Calculated properties

Within derived from a Pourbaix diagram (r²SCAN, with tabulated energies of ions and oxides), quadruple perovskite Mn4Cu3CaO12 is found to have a max. ΔG_pbx per Mn atom (pH 14, 0.6 to 1.5 V) of 0.59 eV.